Relaxed structures from a DFT study of Rh on Zr's site in HfZrO4 (Cmmm)

They can include metastable forms and reference structures, such as a clean host or a free molecule. Learned potentials proposed many of the starting structures, and made any amorphous part.

A periodic cell (Hf24O96RhZr23, charge -5), relaxed in r2SCAN with forces of up to 0.14 eV/Å left:
144
Lattice="-13.71 0 0 -6.855 -6.8707 9.7154 -6.855 6.8707 9.7154" pbc="T T T"
Hf -13.708 0 0.013
Hf -6.876 0.006 0.021
O -4.75 -0.012 0.029
Zr -3.363 -0.01 1.634
Rh -11.146 -0.688 2.321
Hf -13.591 -0.04 3.216
Hf -6.832 0.009 3.243
O -4.704 0 3.249
O -15.775 -0.02 3.26
O -8.702 0.141 3.531
O -11.827 0.791 3.517
Zr -10.322 -0.019 4.653
Zr -6.898 -3.421 4.862
O -17.143 -2.132 4.872
O -13.683 -1.347 4.873
O -6.76 -1.345 4.891
Zr -17.096 -0.007 4.858
O -13.91 1.34 4.938
O -6.704 1.355 4.917
O -17.13 2.113 4.866
O -10.157 2.167 4.939
Zr -13.751 3.397 4.867
Zr -6.879 3.419 4.872
O -10.223 -2.117 5.018
Hf -10.278 3.467 6.448
Hf -17.157 -3.457 6.523
O -15.072 -3.454 6.506
Hf -10.292 -3.492 6.46
O -8.201 -3.456 6.501
O -5.523 -3.457 6.481
O -12.381 -3.443 6.479
O -15.791 -0.069 6.515
Hf -13.696 0.002 6.467
O -11.655 0.016 6.492
O -8.899 -0.012 6.523
Hf -6.872 -0.002 6.472
O -4.759 -0.028 6.487
Hf -17.146 3.447 6.499
O -12.367 3.406 6.458
O -15.061 3.483 6.514
O -8.19 3.454 6.502
O -5.512 3.469 6.49
Zr -10.284 -0.006 8.016
O -17.148 2.063 8.031
O -13.633 -5.537 8.084
O -6.912 -5.535 8.085
O -17.165 -4.764 8.105
O -10.305 -4.767 8.14
Zr -13.699 -3.444 8.108
Zr -6.853 -3.441 8.106
O -17.158 -2.128 8.1
O -10.306 -2.124 8.111
O -13.715 -1.33 8.119
O -6.836 -1.329 8.112
Zr -17.159 -0.05 8.091
O -13.708 1.32 8.102
O -6.838 1.324 8.102
O -10.302 2.118 8.1
Zr -13.676 3.437 8.1
Zr -6.849 3.441 8.109
O -17.155 4.71 8.104
O -10.295 4.759 8.129
O -13.625 5.526 8.097
O -6.924 5.534 8.083
O -19.238 -3.443 9.728
O -15.05 -3.432 9.708
O -12.372 -3.42 9.741
Hf -10.292 -3.426 9.715
O -8.214 -3.407 9.719
O -18.5 0.01 9.732
O -15.794 0.012 9.726
Hf -13.711 0.003 9.716
O -11.638 0.005 9.726
O -8.947 -0.003 9.715
Hf -6.874 0.007 9.723
Hf -17.127 3.335 9.726
O -19.234 3.408 9.728
O -15.037 3.366 9.686
O -12.368 3.424 9.747
Hf -10.287 3.416 9.713
O -8.214 3.378 9.713
Hf -17.143 -3.506 9.79
O -17.059 4.673 11.141
O -20.663 -5.533 11.313
O -13.65 -5.531 11.338
O -10.279 -4.754 11.344
O -17.107 -4.678 11.332
Zr -20.57 -3.457 11.346
O -10.295 -2.113 11.349
O -20.588 -1.324 11.336
O -13.718 -1.322 11.339
Zr -10.292 -0.002 11.335
O -20.606 1.316 11.344
Zr -13.768 3.449 11.348
Zr -20.57 3.461 11.345
O -10.283 4.739 11.343
O -20.82 5.505 11.269
O -13.686 5.542 11.343
Zr -13.752 -3.444 11.351
O -17.15 -2.092 11.359
Zr -17.147 0.006 11.353
O -13.725 1.327 11.351
O -17.154 2.099 11.378
O -10.293 2.105 11.352
Hf -17.183 -3.573 12.94
Hf -17.229 3.711 12.927
O -21.936 -3.419 12.951
O -19.261 -3.371 12.976
O -15.057 -3.423 12.973
O -12.376 -3.417 12.957
Hf -10.303 -3.448 12.965
O -22.664 -0.006 12.966
Hf -20.585 -0.011 12.965
O -18.511 -0.001 12.962
O -15.79 -0.002 12.963
Hf -13.715 -0.004 12.966
O -11.639 -0.002 12.962
O -19.273 3.317 12.989
O -21.938 3.418 12.972
O -12.389 3.411 12.955
Hf -10.306 3.435 12.974
O -15.088 3.509 12.967
O -17.154 -2.087 14.584
O -10.292 -2.118 14.57
O -20.594 -1.332 14.584
O -13.719 -1.322 14.579
Zr -24.006 -0.004 14.645
Zr -17.15 0.03 14.578
O -20.602 1.306 14.592
O -13.731 1.327 14.571
O -17.16 2.131 14.563
O -10.296 2.106 14.583
Zr -20.595 3.417 14.589
O -22.653 -0.017 16.201
Hf -20.601 -0.019 16.21
O -18.504 0.007 16.177
O -15.809 0.015 16.195
Hf -13.713 -0.001 16.209
O -11.658 -0.008 16.191
Zr -17.182 -0.006 17.828
Zr -24.007 -0.038 18.007
O -22.51 0.014 19.243
O -25.466 -0.027 19.328
O -15.826 0.026 19.392

A periodic cell (Hf24O96RhZr23, charge -4, atomic moments summing to 1 μB), relaxed in r2SCAN with forces of up to 0.11 eV/Å left:
144
Lattice="-13.71 0 0 -6.855 -6.8707 9.7154 -6.855 6.8707 9.7154" pbc="T T T"
Hf -13.697 0.007 0.009
Hf -6.882 0.008 0.014
O -4.754 0.001 0.013
Zr -3.423 -0.002 1.633
Rh -10.989 -0.661 2.301
Hf -13.646 0.029 3.243
Hf -6.919 -0.002 3.236
O -15.791 -0.001 3.251
O -4.76 -0.009 3.252
O -8.857 0.02 3.379
O -11.829 0.732 3.56
Zr -10.332 -0.007 4.749
Zr -13.713 -3.435 4.865
Zr -6.876 -3.427 4.863
O -3.439 -2.126 4.866
O -13.664 -1.321 4.853
O -6.818 -1.335 4.881
Zr -3.423 -0.006 4.851
O -6.816 1.337 4.878
O -13.929 1.352 4.941
O -17.137 2.111 4.859
O -10.135 2.159 4.933
Zr -13.751 3.42 4.867
Zr -6.887 3.429 4.865
O -10.244 -2.115 5.008
Hf -17.147 -3.455 6.519
Hf -10.286 -3.492 6.462
O -8.198 -3.457 6.493
O -15.06 -3.433 6.483
O -12.373 -3.437 6.481
O -5.518 -3.444 6.483
O -15.805 -0.076 6.498
Hf -13.715 0.006 6.48
O -11.663 0.022 6.514
O -8.929 0 6.505
Hf -6.881 0.003 6.473
O -4.784 -0.016 6.48
Hf -17.141 3.444 6.491
O -12.361 3.399 6.45
O -5.515 3.446 6.475
O -15.06 3.488 6.512
Hf -10.273 3.467 6.453
O -8.187 3.467 6.508
O -17.142 2.055 8.02
O -13.64 -5.529 8.082
O -6.913 -5.535 8.09
O -17.155 -4.764 8.095
O -10.287 -4.767 8.141
Zr -13.705 -3.44 8.105
Zr -6.858 -3.44 8.105
O -17.157 -2.13 8.099
O -10.298 -2.12 8.107
O -13.723 -1.325 8.117
O -6.855 -1.323 8.106
Zr -17.157 -0.056 8.09
Zr -10.286 -0.001 8.052
O -13.711 1.321 8.099
O -6.857 1.327 8.103
O -10.29 2.122 8.108
Zr -13.672 3.442 8.094
Zr -6.836 3.447 8.104
O -17.16 4.702 8.103
O -10.295 4.762 8.123
O -13.625 5.533 8.089
O -6.911 5.539 8.088
O -19.238 -3.438 9.721
O -15.051 -3.433 9.708
O -12.371 -3.42 9.733
Hf -10.291 -3.42 9.715
O -8.211 -3.406 9.723
O -18.502 0.01 9.725
O -15.798 0.014 9.718
Hf -13.715 0.007 9.719
O -11.639 0.007 9.729
O -8.946 0 9.725
Hf -6.87 0.003 9.719
Hf -17.119 3.313 9.714
O -15.025 3.343 9.674
O -19.225 3.4 9.731
O -12.362 3.431 9.744
Hf -10.286 3.428 9.716
O -8.204 3.427 9.72
O -8.961 6.854 9.716
Hf -17.143 -3.521 9.785
O -16.981 4.643 11.132
O -20.65 -5.528 11.319
O -13.678 -5.536 11.346
O -10.289 -4.75 11.342
O -17.124 -4.683 11.341
Zr -20.564 -3.441 11.343
Zr -13.745 -3.444 11.345
O -10.296 -2.109 11.348
O -20.581 -1.319 11.336
O -13.717 -1.321 11.337
Zr -10.294 0.002 11.349
O -20.592 1.318 11.345
O -10.281 2.111 11.347
Zr -20.577 3.431 11.34
Zr -13.76 3.447 11.34
O -10.282 4.747 11.349
O -20.589 5.531 11.342
O -13.694 5.54 11.334
O -17.15 -2.097 11.353
Zr -17.146 -0.004 11.352
O -13.722 1.326 11.351
O -17.15 2.089 11.381
Hf -17.173 -3.554 12.935
O -21.933 -3.414 12.947
Hf -17.178 3.678 12.919
O -19.257 -3.386 12.981
O -15.059 -3.414 12.962
O -12.379 -3.422 12.961
Hf -10.303 -3.442 12.963
O -22.657 -0.001 12.966
Hf -20.58 -0.01 12.969
O -18.506 -0.005 12.961
O -15.79 -0.006 12.961
Hf -13.715 -0.004 12.963
O -11.638 0 12.966
O -21.925 3.43 12.968
O -19.244 3.403 12.957
O -12.381 3.415 12.951
Hf -10.301 3.436 12.974
O -15.069 3.491 12.972
O -17.153 -2.087 14.587
O -10.29 -2.117 14.569
O -20.585 -1.322 14.585
O -13.721 -1.323 14.579
Zr -24 -0.001 14.647
Zr -17.148 0.028 14.578
O -20.574 1.324 14.579
O -13.724 1.327 14.572
O -17.153 2.136 14.551
O -10.291 2.109 14.582
O -22.642 -0.011 16.195
Hf -20.59 -0.002 16.211
O -18.491 0.016 16.188
O -15.8 0.017 16.193
Hf -13.705 0.002 16.205
O -11.653 -0.009 16.189
Zr -17.153 -0.005 17.83
Zr -24.002 -0.044 17.997
O -22.514 0.018 19.244
O -25.458 -0.012 19.32

A periodic cell (Hf24O96RhZr23, charge -5), relaxed in r2SCAN with forces of up to 0.15 eV/Å left:
144
Lattice="-13.71 0 0 -6.855 -6.8707 9.7154 -6.855 6.8707 9.7154" pbc="T T T"
Zr -3.444 -0.022 1.614
Hf -13.758 -0.06 3.238
Hf -6.854 -0.059 3.232
O -4.743 -0.04 3.249
O -11.79 -0.076 3.283
O -15.839 -0.036 3.253
O -8.776 -0.112 3.426
Zr -10.303 0.06 4.617
O -13.77 1.315 4.844
Zr -13.782 3.423 4.848
Zr -6.743 3.407 4.846
O -10.306 -2.116 4.852
O -3.434 -2.142 4.859
O -13.785 -1.354 4.877
O -6.743 -1.373 4.892
Zr -3.45 -0.021 4.868
O -6.781 1.306 4.868
O -10.247 2.119 4.941
O -3.439 2.096 4.863
O -12.346 -3.435 6.41
Hf -10.277 -3.428 6.419
O -8.208 -3.426 6.441
Hf -17.13 -3.454 6.517
O -15.044 -3.479 6.481
O -5.513 -3.511 6.492
O -15.794 -0.017 6.482
Hf -13.689 0.007 6.468
O -11.642 0.012 6.452
O -8.935 -0.025 6.467
Hf -6.892 -0.018 6.464
O -4.781 -0.01 6.493
Hf -17.134 3.412 6.525
O -15.068 3.431 6.522
O -12.374 3.383 6.474
O -8.187 3.409 6.476
O -5.491 3.426 6.539
Hf -10.275 3.461 6.453
Zr -10.294 -0.008 8.008
O -13.64 -5.552 8.092
O -6.944 -5.563 8.087
O -17.109 -4.768 8.082
O -10.291 -4.76 8.086
Zr -13.592 -3.451 8.103
Zr -6.927 -3.464 8.119
O -17.164 -2.118 8.059
O -10.304 -2.13 8.099
O -13.618 -1.319 8.051
O -6.891 -1.342 8.081
Zr -17.141 -0.025 8.098
O -13.727 1.298 8.114
O -6.867 1.293 8.104
O -17.13 2.076 8.087
O -10.286 2.097 8.11
Zr -13.678 3.411 8.096
Zr -6.894 3.401 8.091
O -17.151 4.73 8.097
O -10.288 4.748 8.126
O -13.624 5.508 8.067
O -6.926 5.509 8.074
O -15.013 -3.184 9.504
O -19.226 -3.366 9.599
Hf -10.29 -3.454 9.723
Hf -13.709 -0.083 9.715
Hf -6.874 -0.06 9.716
O -18.503 -0.005 9.705
O -15.792 -0.047 9.718
O -11.636 -0.024 9.716
O -8.946 -0.026 9.705
O -19.239 3.4 9.71
O -15.043 3.405 9.706
O -12.361 3.389 9.734
Hf -10.287 3.406 9.715
O -8.213 3.392 9.729
Hf -13.726 6.819 9.723
O -11.604 6.845 9.704
O -8.979 6.848 9.703
Hf -6.874 6.814 9.706
Hf -17.109 -3.507 9.755
O -12.383 -3.482 9.774
O -8.193 -3.46 9.756
Hf -17.142 3.474 9.768
O -20.673 -5.588 11.332
O -13.628 -5.595 11.339
O -10.279 -4.785 11.334
O -16.1 -4.409 11.266
Zr -14.037 -3.556 11.325
O -17.258 -2.099 11.331
O -10.284 -2.13 11.335
O -20.541 -1.367 11.33
O -13.752 -1.382 11.339
Zr -17.159 -0.03 11.336
Zr -10.288 -0.026 11.327
O -20.589 1.28 11.337
O -13.709 1.271 11.331
O -17.142 2.057 11.339
O -10.283 2.084 11.34
Zr -20.544 3.394 11.333
Zr -13.744 3.384 11.338
O -17.138 4.646 11.328
O -10.287 4.729 11.339
O -20.655 5.495 11.325
O -13.649 5.489 11.331
Zr -20.324 -3.54 11.353
Rh -17.789 -5.522 11.518
O -21.904 -3.469 12.92
Hf -17.118 -3.532 12.914
O -12.383 -3.479 12.896
Hf -10.295 -3.46 12.942
Hf -13.708 -0.076 12.949
O -11.634 -0.027 12.947
O -21.924 3.401 12.941
O -12.359 3.387 12.94
Hf -17.14 3.501 12.909
Hf -20.582 -0.065 12.954
O -22.655 -0.03 12.954
O -18.505 -0.005 12.964
O -15.793 -0.044 12.952
O -19.239 3.406 12.958
O -15.04 3.408 12.97
Hf -10.286 3.408 12.962
O -19.236 -3.276 13.1
O -15.027 -3.266 13.149
O -17.168 -2.098 14.624
O -10.297 -2.143 14.574
O -20.622 -1.328 14.602
O -13.641 -1.333 14.601
Zr -24.003 -0.023 14.638
Zr -17.146 -0.015 14.574
O -20.574 1.299 14.56
O -13.727 1.294 14.557
O -17.127 2.094 14.583
O -10.283 2.088 14.565
Zr -20.601 3.407 14.576
Zr -13.675 3.406 14.584
O -22.648 -0.016 16.19
Hf -20.6 -0.001 16.207
O -18.495 -0.001 16.183
O -15.797 -0.021 16.185
Hf -13.695 -0.008 16.194
O -11.644 -0.002 16.194
Zr -17.152 -0.002 17.809
Zr -24.003 -0.005 18.008
O -22.508 -0.054 19.256
O -25.485 -0.014 19.317

A periodic cell (Hf12O48RhZr11, charge -5), relaxed in r2SCAN with forces of up to 0.21 eV/Å left:
72
Lattice="6.855 -6.8707 0 -6.855 -6.8707 0 0 0 -9.7154" pbc="T T T"
O -1.264 -10.355 -9.701
Hf 0.075 -7.012 -9.657
O 2.194 -6.851 -9.653
Hf -3.344 -3.429 -9.678
O 1.405 -3.443 -9.68
Hf -3.344 -10.219 -9.65
Hf 0.019 -0.061 -9.643
O -0.924 -12.613 -8.077
Zr 0.148 -10.741 -8.08
O -3.38 -9.041 -8.084
O 3.51 -8.918 -8.086
O 0.112 -8.315 -8.084
Zr 3.762 -6.786 -8.078
Rh -4.939 -5.972 -8.087
O 0.052 -5.624 -8.081
O 3.415 -4.75 -8.082
O -3.125 -4.59 -8.074
Zr 0.027 -3.54 -8.083
O -0.134 -1.477 -8.084
O -1.264 -10.354 -6.463
Hf -3.342 -10.214 -6.515
Hf 0.073 -7.015 -6.507
O 2.195 -6.854 -6.512
Hf -3.339 -3.412 -6.485
O 1.407 -3.445 -6.486
Hf 0.021 -0.061 -6.521
O 1.423 -10.3 -6.42
O -1.255 -3.443 -6.405
O 4.793 -7.085 -6.302
O -1.863 -6.925 -6.223
O -4.876 -6.642 -6.154
Zr 0.059 -10.351 -4.853
Zr -3.326 -6.847 -4.922
O -0.094 -12.428 -4.834
O -3.396 -8.992 -4.837
O 3.434 -8.986 -4.792
O 0.161 -8.248 -4.797
Zr 3.411 -6.869 -4.84
O 0.173 -5.567 -4.837
O 3.49 -4.755 -4.837
O -3.299 -4.72 -4.846
Zr 0.102 -3.469 -4.845
O 0.079 -1.377 -4.819
O 1.408 -10.432 -3.225
Hf -3.356 -10.323 -3.226
O -1.292 -10.251 -3.227
Hf -6.777 -6.888 -3.223
Hf 0.024 -6.863 -3.225
O 2.106 -6.889 -3.224
O 4.803 -6.903 -3.224
O -4.733 -6.842 -3.225
O -2.002 -6.846 -3.227
O -1.26 -3.474 -3.224
O 1.433 -3.45 -3.222
Hf -3.358 -3.449 -3.223
O 0.156 -8.247 -1.651
O -0.09 -12.426 -1.616
Zr 0.056 -10.348 -1.603
O -3.391 -8.994 -1.613
O 3.44 -8.991 -1.643
Zr 3.411 -6.872 -1.609
O 0.174 -5.566 -1.616
O 3.491 -4.756 -1.614
O -3.306 -4.725 -1.601
Zr 0.097 -3.471 -1.601
O 0.073 -1.378 -1.63
Zr -3.319 -6.854 -1.529
O -4.875 -6.659 -0.3
O -1.861 -6.915 -0.224
O 4.792 -7.07 -0.144
O 1.417 -10.297 -0.032
O -1.26 -3.453 -0.041

A periodic cell (Hf12O48RhZr11, charge -5), relaxed in r2SCAN with forces of up to 0.21 eV/Å left:
72
Lattice="6.855 -6.8707 0 -6.855 -6.8707 0 0 0 -9.7154" pbc="T T T"
Hf -0.002 -13.735 -9.682
Hf -3.404 -10.231 -9.687
Hf 0.023 -6.978 -9.709
O 2.143 -6.853 -9.703
Hf -3.416 -3.492 -9.7
O 1.344 -3.437 -9.71
Rh -4.881 -5.823 -8.153
O -0.884 -12.538 -8.112
Zr 0.12 -10.649 -8.13
O -3.431 -9.05 -8.128
O 3.41 -8.944 -8.126
O 0.067 -8.288 -8.125
Zr 3.661 -6.82 -8.119
O 0.014 -5.595 -8.123
O 3.382 -4.766 -8.124
O -2.981 -4.597 -8.098
Zr -0.072 -3.506 -8.12
O -0.107 -1.411 -8.126
Hf 0.003 -13.735 -6.571
Hf -3.398 -10.221 -6.563
O -1.314 -10.313 -6.503
Hf 0.024 -6.976 -6.542
O 2.149 -6.854 -6.545
Hf -3.398 -3.454 -6.521
O 1.351 -3.436 -6.538
O 1.367 -10.256 -6.437
O 4.758 -7.056 -6.372
O -1.304 -3.369 -6.423
O -1.908 -6.913 -6.263
O -4.896 -6.648 -6.238
Zr -3.369 -6.859 -4.963
O -0.121 -12.397 -4.878
Zr -0.003 -10.307 -4.893
O -3.456 -8.994 -4.881
Zr 3.39 -6.878 -4.884
O 0.125 -5.532 -4.886
O 3.446 -4.759 -4.878
O -3.358 -4.726 -4.876
Zr 0.059 -3.424 -4.89
O 0.044 -1.332 -4.87
O 3.408 -8.988 -4.846
O 0.114 -8.212 -4.835
O 1.357 -10.392 -3.265
O -1.351 -10.23 -3.274
Hf -6.807 -6.865 -3.267
O 2.076 -6.88 -3.265
O 4.77 -6.899 -3.266
O -4.771 -6.835 -3.269
O -2.041 -6.841 -3.271
Hf -0.011 -6.825 -3.269
Hf 3.441 -3.459 -3.266
Hf -3.408 -3.436 -3.257
O -1.307 -3.45 -3.268
O 1.384 -3.424 -3.261
O -0.124 -12.395 -1.66
O -3.443 -8.998 -1.652
O 3.415 -8.997 -1.667
O 0.096 -8.209 -1.702
O 0.119 -5.534 -1.651
O 3.446 -4.763 -1.658
O -3.358 -4.735 -1.653
O 0.03 -1.335 -1.663
Zr -0.01 -10.306 -1.648
Zr -3.358 -6.868 -1.575
Zr 3.383 -6.888 -1.641
Zr 0.045 -3.429 -1.638
O -1.913 -6.9 -0.256
O -4.905 -6.673 -0.327
O 4.758 -7.036 -0.154
O 1.357 -10.231 -0.109
O -1.312 -3.39 -0.097
O -1.318 -10.322 -0.03

A periodic cell (Hf12O48RhZr11, charge +3), relaxed in HSE06 with forces of up to 0.13 eV/Å left:
72
Lattice="6.855 -6.8707 0 -6.855 -6.8707 0 0 0 -9.7154" pbc="T T T"
O -1.348 -10.292 -9.699
O 1.351 -10.34 -9.698
Hf 0.047 -6.877 -9.689
O 2.106 -6.878 -9.708
O 4.755 -6.879 -9.705
Hf 6.819 -6.878 -9.691
O -1.348 -3.464 -9.7
O 1.352 -3.417 -9.698
O -4.691 -6.877 -9.553
O -2.174 -6.878 -9.541
O -0.018 -12.42 -8.085
Zr -0.001 -10.313 -8.087
O 3.427 -9.032 -8.088
O -3.43 -8.742 -8.093
O 0.017 -8.207 -8.09
Rh -3.428 -6.88 -8.085
Zr 3.43 -6.881 -8.087
O 0.016 -5.549 -8.089
O -3.429 -5.014 -8.09
O 3.427 -4.725 -8.088
Zr -0.001 -3.442 -8.088
O -0.018 -1.336 -8.085
O -4.679 -6.879 -6.632
O -2.168 -6.879 -6.627
O -1.355 -10.287 -6.479
O 1.346 -10.335 -6.476
Hf 0.042 -6.878 -6.485
O 2.1 -6.878 -6.471
O 4.75 -6.879 -6.466
Hf 6.806 -6.878 -6.486
O -1.354 -3.469 -6.478
O 1.346 -3.422 -6.476
Hf 3.423 -10.27 -6.423
Hf 3.423 -3.493 -6.42
O 0.041 -12.429 -4.867
Zr -0.001 -10.31 -4.851
O -3.424 -8.957 -4.878
O -0.048 -8.198 -4.864
O -0.048 -5.558 -4.864
O -3.424 -4.801 -4.878
Zr -0.001 -3.446 -4.851
O 0.042 -1.327 -4.867
O 3.421 -9.001 -4.846
Zr -3.406 -6.88 -4.818
Zr 3.422 -6.881 -4.837
O 3.421 -4.758 -4.844
Hf -3.428 -10.276 -3.229
O -1.339 -10.327 -3.23
O 1.337 -10.3 -3.231
O -4.736 -6.879 -3.237
O -2.121 -6.879 -3.218
Hf 0 -6.878 -3.231
O 2.092 -6.879 -3.227
O 4.762 -6.88 -3.234
Hf -3.428 -3.482 -3.23
O 1.337 -3.456 -3.231
O -1.338 -3.429 -3.23
Hf -0.003 -0.007 -3.228
O 0.044 -12.428 -1.597
Zr -0.001 -10.317 -1.61
O -3.432 -8.958 -1.585
O 3.432 -9.001 -1.616
O -0.042 -8.197 -1.592
Zr -3.454 -6.879 -1.628
Zr 3.431 -6.879 -1.622
O -0.041 -5.559 -1.593
O -3.431 -4.8 -1.585
O 3.432 -4.757 -1.617
Zr -0.001 -3.439 -1.61
O 0.046 -1.328 -1.596
Hf 3.429 -10.27 -0.038
Hf 3.429 -3.489 -0.037

A periodic cell (Hf12O48RhZr11, charge +3, net moment 4 μB), relaxed in HSE06 with forces of up to 0.16 eV/Å left:
72
Lattice="6.855 -6.8707 0 -6.855 -6.8707 0 0 0 -9.7154" pbc="T T T"
O -1.337 -10.323 -9.71
O 1.358 -10.336 -9.69
Hf 0.06 -6.888 -9.694
O 2.103 -6.875 -9.709
O 4.751 -6.876 -9.711
Hf 6.795 -6.888 -9.693
O -1.359 -3.465 -9.69
O 1.336 -3.452 -9.71
O -4.692 -6.907 -9.501
O -2.165 -6.909 -9.5
O -0.008 -12.433 -8.086
Zr -0.012 -10.32 -8.088
O 3.427 -8.997 -8.089
O -3.429 -8.896 -8.091
O 0.022 -8.214 -8.087
Rh -3.428 -6.99 -8.086
Zr 3.43 -6.854 -8.091
O 0.006 -5.563 -8.087
O -3.429 -4.948 -8.088
O 3.427 -4.737 -8.089
Zr 0.011 -3.449 -8.089
O -0.024 -1.344 -8.086
O -4.689 -6.909 -6.679
O -2.168 -6.907 -6.682
O -1.338 -10.322 -6.467
O 1.358 -10.335 -6.486
Hf 0.073 -6.888 -6.482
O 2.106 -6.876 -6.466
O 4.749 -6.875 -6.465
Hf 6.785 -6.888 -6.481
O -1.36 -3.465 -6.486
O 1.336 -3.453 -6.466
Hf 3.427 -10.195 -6.397
Hf 3.427 -3.454 -6.45
O 0.061 -12.441 -4.866
O -3.426 -8.931 -4.884
O -0.05 -8.205 -4.867
O -0.063 -5.571 -4.866
O -3.427 -4.784 -4.888
O 0.048 -1.334 -4.867
Zr 0.002 -10.325 -4.849
O 3.426 -8.966 -4.818
Zr -3.43 -6.859 -4.815
Zr 3.427 -6.834 -4.824
O 3.426 -4.737 -4.84
Zr -0.003 -3.455 -4.849
Hf -3.428 -10.259 -3.23
O -1.335 -10.326 -3.231
O 1.341 -10.309 -3.231
O -4.724 -6.866 -3.225
O -2.135 -6.866 -3.225
Hf 0 -6.889 -3.228
O 2.085 -6.854 -3.231
O 4.768 -6.854 -3.229
Hf -3.428 -3.481 -3.23
O 1.333 -3.455 -3.231
O -1.342 -3.439 -3.231
Hf -0.005 -0.018 -3.229
O 0.06 -12.442 -1.595
Zr 0.002 -10.326 -1.612
O 3.427 -8.966 -1.643
O -3.429 -8.934 -1.582
O -0.046 -8.206 -1.594
Zr -3.431 -6.859 -1.615
Zr 3.425 -6.834 -1.633
O -0.061 -5.571 -1.594
O -3.429 -4.782 -1.575
O 3.428 -4.737 -1.622
Zr -0.004 -3.454 -1.611
O 0.045 -1.335 -1.594
Hf 3.427 -10.196 -0.065
Hf 3.426 -3.452 -0.013

A periodic cell (Hf12O48RhZr11, charge +2, net moment 3 μB), relaxed in HSE06 with forces of up to 0.24 eV/Å left:
72
Lattice="6.855 -6.8707 0 -6.855 -6.8707 0 0 0 -9.7154" pbc="T T T"
Hf 0.048 -6.872 -9.703
Hf 6.814 -6.872 -9.704
O -4.689 -6.872 -9.529
O -2.167 -6.872 -9.523
O -0.016 -12.416 -8.099
Zr 0.002 -10.307 -8.1
O 3.429 -9.012 -8.1
O -3.426 -8.836 -8.1
O 0.019 -8.199 -8.1
Rh -3.426 -6.872 -8.1
Zr 3.429 -6.872 -8.1
O 0.019 -5.545 -8.1
O -3.426 -4.908 -8.1
O 3.429 -4.732 -8.1
Zr 0.002 -3.437 -8.1
O -0.016 -1.328 -8.099
O -4.685 -6.872 -6.676
O -2.163 -6.872 -6.67
Hf -3.426 -10.304 -6.468
O -1.338 -10.302 -6.482
O 1.341 -10.313 -6.482
Hf 0.044 -6.872 -6.496
O 2.098 -6.872 -6.483
O 4.759 -6.872 -6.482
Hf 6.811 -6.872 -6.497
Hf -3.426 -3.44 -6.468
O -1.339 -3.442 -6.482
O 1.341 -3.431 -6.482
O 0.053 -12.426 -4.876
Zr 0.002 -10.307 -4.864
O 3.428 -8.992 -4.868
O -3.425 -8.946 -4.875
O -0.051 -8.189 -4.875
Zr -3.417 -6.872 -4.855
Zr 3.427 -6.872 -4.851
O -0.051 -5.555 -4.875
O -3.425 -4.798 -4.875
O 3.428 -4.752 -4.868
Zr 0.002 -3.437 -4.864
O 0.053 -1.318 -4.876
Hf -3.426 -10.297 -3.242
O -1.335 -10.324 -3.242
O 1.339 -10.291 -3.242
Hf -6.848 -6.872 -3.242
O -4.724 -6.872 -3.244
O -2.128 -6.872 -3.24
Hf -0.004 -6.872 -3.242
O 2.09 -6.872 -3.241
O 4.768 -6.872 -3.243
O 1.338 -3.453 -3.242
Hf -3.426 -3.447 -3.242
O -1.335 -3.42 -3.242
O 0.054 -12.425 -1.609
Zr 0.002 -10.308 -1.62
O 3.43 -8.992 -1.616
O -3.426 -8.946 -1.609
O -0.05 -8.189 -1.608
Zr -3.435 -6.872 -1.629
Zr 3.431 -6.872 -1.633
O -0.05 -5.555 -1.608
O -3.426 -4.798 -1.609
O 3.43 -4.752 -1.616
Zr 0.001 -3.437 -1.62
O 0.054 -1.319 -1.609
Hf -3.426 -10.304 -0.016
O -1.338 -10.302 -0.002
O 1.342 -10.313 -0.002
O 2.099 -6.872 -0.002
O 4.76 -6.872 -0.001
Hf -3.426 -3.44 -0.016
O -1.338 -3.442 -0.002
O 1.342 -3.431 -0.002

A periodic cell (Hf12O48RhZr11, charge +1, net moment 2 μB), relaxed in HSE06 with forces of up to 0.20 eV/Å left:
72
Lattice="6.855 -6.8707 0 -6.855 -6.8707 0 0 0 -9.7154" pbc="T T T"
Hf 0.003 -6.872 -9.704
O 2.096 -6.872 -9.714
O 4.762 -6.872 -9.714
Hf 0.001 -0.001 -9.702
O -4.71 -6.872 -9.618
O -2.143 -6.872 -9.616
O -0.016 -12.411 -8.099
Zr 0.001 -10.307 -8.099
O 3.429 -9.029 -8.1
O -3.426 -8.808 -8.1
O 0.019 -8.203 -8.1
Rh -3.425 -6.873 -8.099
Zr 3.429 -6.873 -8.099
O 0.019 -5.54 -8.1
O -3.426 -4.936 -8.1
O 3.429 -4.715 -8.1
Zr 0.002 -3.436 -8.099
O -0.016 -1.333 -8.099
O -4.709 -6.871 -6.584
O -2.141 -6.871 -6.581
Hf -3.425 -10.298 -6.458
O -1.339 -10.287 -6.484
O 1.342 -10.327 -6.484
Hf 0.002 -6.872 -6.496
O 2.096 -6.872 -6.486
O 4.762 -6.872 -6.485
O -1.339 -3.457 -6.484
Hf -3.425 -3.448 -6.459
O 1.342 -3.417 -6.484
Hf 0 -0.001 -6.496
O 0.033 -12.418 -4.873
Zr 0.002 -10.307 -4.863
O -3.426 -8.963 -4.859
O 3.428 -8.992 -4.877
O -0.029 -8.196 -4.872
Zr -3.424 -6.873 -4.867
Zr 3.429 -6.873 -4.863
O -0.029 -5.548 -4.872
O -3.426 -4.781 -4.859
O 3.428 -4.752 -4.877
Zr 0.003 -3.437 -4.862
O 0.033 -1.325 -4.873
Hf -3.426 -10.302 -3.243
O -1.334 -10.324 -3.243
O 1.337 -10.291 -3.242
Hf -6.847 -6.872 -3.244
O -4.748 -6.872 -3.241
O -2.103 -6.872 -3.243
Hf -0.004 -6.872 -3.241
O 2.096 -6.872 -3.242
O 4.763 -6.872 -3.242
O 1.337 -3.453 -3.242
Hf -3.426 -3.442 -3.242
O -1.334 -3.42 -3.243
O 0.032 -12.419 -1.612
Zr 0.001 -10.308 -1.622
O -3.426 -8.963 -1.625
O 3.43 -8.992 -1.607
O -0.03 -8.196 -1.612
Zr -3.428 -6.873 -1.617
Zr 3.43 -6.873 -1.621
O -0.03 -5.548 -1.612
O -3.426 -4.781 -1.625
O 3.43 -4.752 -1.607
Zr 0.001 -3.436 -1.622
O 0.032 -1.325 -1.612
Hf -3.426 -10.298 -0.025
O -1.339 -10.288 0.001
O 1.342 -10.328 0
O -1.338 -3.456 0.001
Hf -3.426 -3.448 -0.024
O 1.342 -3.416 0
